Calculated properties

Calculations on ordered NbW0.5Mo0.5 in P4/mmm, no. 123 with PET-OMat-S (machine-learned potential) yield a cell volume per atom of 17.0 Å³/atom.
Calculations on Cu5Sn in Cmmm, no. 65 (16 GPa) with DFT (PBEsol) yield a cell volume per atom of 11.9 Å³/atom.
Calculations on Ca3RhCu in P21/m (-0.8% biaxial strain in the (100) plane) with DFT (PBEsol) yield a cell volume per atom of 23.5 Å³/atom.
With DFT (r2SCAN), we obtain for CdHg3MgSe5 in Imm2, no. 44 (4.5 GPa) a cell volume per atom of 26.7 Å³/atom.
With SevenNet-0 (machine-learned potential), we obtain for NbCo3Si2 in P4/mmm a cell volume per atom of 12.1 Å³/atom.
Calculations on SnCdZnSe3 in Imm2, no. 44 with DFT (PBEsol) yield a cell volume per atom of 28.7 Å³/atom.
Calculations on V3Mn2ReCo3Pt3 in P-1, no. 2 with DFT (PBEsol) (remark: doubtful) yield a cell volume per atom of 12.5 Å³/atom.
In the lab, C20H20F6O4PS12 (P-1) at ambient pressure shows a volume of 12.20 Å³/atom (293 K, diffraction). With HSE06+D3(BJ), we obtain for C20H20F6O4PS12 in P-1, no. 2 (3 GPa) a cell volume per atom of 10.1 Å³/atom.